When Ba2CuO2F (R-3m) is calculated with r2SCAN, the calculated min. direct gap is 2.547 eV. When MgZn₅O₆ (P3̄m1, No. 164) is calculated with HSE06, the calculated min. direct gap is 3.143 eV. When ordered NaMgP₀.₅Sb₀.₅ (P4mm, No. 99) is calculated with BLYP, the calculated min. direct gap is 0.838 eV. We ran HSE06 on ordered In₀.₅GaAl₀.₅O₃ (R3̄, No. 148) (+1.5% biaxial strain in (0001), no Poisson relaxation) and found that its calculated min. direct gap is 4.245 eV. When K2Sn2PSb (P3m1) (on the lattice of Rb2Sn2PSb) is calculated with r2SCAN, the calculated min. direct gap is 0.314 eV. We ran PBEsol on LiNbOsPb (F4̄3m, No. 216) (in the unit cell of LiNbOsSn) and found that its calculated min. direct gap is 1.334 eV. When zincblende BN is calculated with AK13, the calculated min. direct gap is 9.468 eV. As measured, BN (hexagonal (layered), P63/mmc) has a smallest direct gap of 6.42 eV (film, 300 K, photocurrent excitation spectroscopy). When CdZn₅S₆ (P4̄m2, No. 115) is calculated with GW (G₀W₀@PBEsol), the calculated min. direct gap is 2.822 eV. When fluorite CaF₂ is calculated with PBEsol, the calculated min. direct gap is 7.505 eV. Experimentally, CaF2 (Fm-3m) has a smallest direct gap of 12.1 eV (far-UV reflectance). We ran HSE06 on CaIn₂O₄ (Cmcm, No. 63) (+1.5% biaxial strain in (100), no Poisson relaxation) and found that its calculated min. direct gap is 3.179 eV, its strain energy per atom is 6.452 meV per atom and its mean biaxial stress (tension positive) is 5.286 GPa. Experimentally, unstrained CaIn2O4 (orthorhombic, Pnma) has a band gap of 3.88 eV (powder, diffuse reflectance). We ran PBEsol on Na₅CuO₄ (C2/m, No. 12) and found that its calculated min. direct gap is 0.899 eV. When Li₂CdSiSe₂STe (Cm, No. 8) (+0.8% (001) biaxial strain) is calculated with r2SCAN, the calculated min. direct gap is 2.234 eV.